{"formula": "C18Br6", "sg": "Fdd2", "case": "at 3 GPa", "observed": "C18Br6 (Fdd2) at ambient pressure: volume = 19.28 Å³/atom (150 K, diffraction)", "xc": "r2SCAN+D3(BJ)-ATM", "volume [Å³ per atom]": 16.6}
{"formula": "Ir2 O8 Ti1 W1", "sg": "No. 35", "case": "biaxially strained by -0.5% in the (100) plane", "xc": "PBEsol", "volume [Å³ per atom]": 10.8}
{"formula": "As4 Ga3 In3 P2", "sg": "No. 156", "xc": "PBEsol", "volume [Å³ per atom]": 24.5}
{"formula": "Al3 In1 N2 P2", "sg": "No. 156", "xc": "PET-MAD-S 1.6 (machine-learned potential)", "volume [Å³ per atom]": 16.5}